[our DFT code (r2SCAN)] MoSe2, doped with 10^20.6 cm⁻³ Nb, grown at 1100 °C with anion share 0.8 (remark: an upper limit): log10 of the compensating charge per cm³ = 12
[r2SCAN meta-GGA] tetragonal Nd₂O₂Te in I4/mmm, tetragonal: volume = 21.3 Å³ per atom; vs experiment: volume 20.75 Å³/atom (diffraction)
[PySCF (B3LYP, small basis)] HF with O=C(O)C(F)Cl, 170 °C, 5000 Pa (remark: the pressure is the additive's, beside 1,000 Pa of HF): helper's saddle energy on nitride = -0.38 eV, helper's share of the nitride's rate = 0.94, helper's saddle energy on oxide = 0.04 eV, log10 of the selectivity for nitride = 3.95
[r2SCAN meta-GGA] RhSnTe2 in R-3m: density = 7.94 g/cm³, cohesive energy = 3.50 eV/atom, states at Fermi level = 0.697 per eV per atom
[r2SCAN meta-GGA] orthorhombic Mg₃PdPt₄(010) slab in Pbam, orthorhombic: work function = 3.96 eV
[VASP (PBEsol, Makov-Payne)] germanium in −2%-strained Al₃₈Ga₉B₁N₄₈: (+/−) depth = -0.00838 eV, correlation energy U = 0.125 eV, optical ionisation energy = 1.15 eV
[GGA-PBEsol] tetragonal ThPa₉ in P4/nmm, tetragonal: magnetic moment = 0.00 μB per atom
[r2SCAN meta-GGA] cubic perovskite CsSrF₃: volume = 21.6 Å³ per atom
[a learned potential, on slabs that it relaxed and DFT didn't] hexagonal LaGaAl in P6̄m2, hexagonal: mean surface energy of the equilibrium shape, from slabs that a learned potential relaxed and DFT didn't = 1.23 J/m², share of the equilibrium shape on its main form of face, from slabs that a learned potential relaxed and DFT didn't = 85 %, flatness of the equilibrium shape, from slabs that a learned potential relaxed and DFT didn't = 1.11, elongation of the equilibrium shape, from slabs that a learned potential relaxed and DFT didn't = 1, sphericity of the equilibrium shape, from slabs that a learned potential relaxed and DFT didn't = 0.92
[our DFT code (r2SCAN)] as-grown diamond (C) with 10^20 cm⁻³ B doping (growth temperature 1700 °C): log10 of the holes per cm³ = 19.54, acceptor level = 0.244 eV, log10 of the solubility per cm³ = 20.28, supersaturation = -0.265 eV
[DD-r2SCANH with spin-orbit coupling] monoclinic PoOBr₂ in P2₁/m, monoclinic: calculated band gap = 3.16 eV
[our DFT code (PBEsol)] BN: monolayer hexagonal BN with 2 O added, and 1 B and 2 N removed, structure 083fde: energy from the start = -2.38 eV